| compound | symmetry | system | expt. | theory | result |
|---|---|---|---|---|---|
| trigonal ZnPbSSe | P3m1 | - | - | DFT (PBE) | density 5.480 g/cm³; mean distance to the nearest neighbour 2.551 Å; lattice constant a 3.954 Å; lattice constant c 8.587 Å; mean distance from the Zn site to its 6 nearest neighbours 3.090 Å |
| K2As2SnS6 | P-3 | on the lattice of Tl2As2SnS6 | unstrained K2As2SnS6 (P-3): band gap 1.89 eV (powder, diffuse reflectance) | HSE06 hybrid DFT | calculated band gap 1.77 eV |
| In4PAsSb2 | R3m | +3% shear strain between [1-100] and [0001] | - | DFT (PBEsol) | energy relative to the unstrained cell 1.756 meV/atom; shear stress 0.624 GPa |
| rhombohedral CuSbTe2 | R3m | at 4 GPa | - | DFT-LDA | density of states within about 0.2 eV of the Fermi level 0.524 states/eV per atom; mean Fermi velocity 6.989 10⁵ m/s |